First-principles data

Sc2IrGa8 [P4/mmm] was studied in r2SCAN, where its volume per atom equals 17 Å³/atom.
Ba3Sr4O7 [Immm] was studied in r2SCAN, where its volume per atom equals 19 Å³/atom.
Within r2SCAN, Li2Ba3In5 [P4/mbm] is found to have a volume per atom of 31 Å³/atom.
Ca2BiCrO6 [Cmc21] was studied in r2SCAN+rVV10, where its volume per atom equals 14 Å³/atom.
Within r2SCAN, Zr3ZnN [Cmcm] is found to have a volume per atom of 17 Å³/atom.
Gd3ScO6 [Cmc21] was studied in r2SCAN, where its volume per atom equals 14 Å³/atom.
CdI2-type HfS2 was studied in r2SCAN+D4, where its volume per atom equals 23 Å³/atom.
Within r2SCAN0, BiTaO4 [Pnna] is found to have a volume per atom of 14 Å³/atom. When BiTaO4 (Pnna) is measured, the volume is 13.72 Å³/atom (diffraction).